DFT results

1. β-CuSe: DFT (r2SCAN) volume per atom 20 Å³/atom; vs observed: CuSe (P63/mmc): volume 19.31 Å³/atom (diffraction)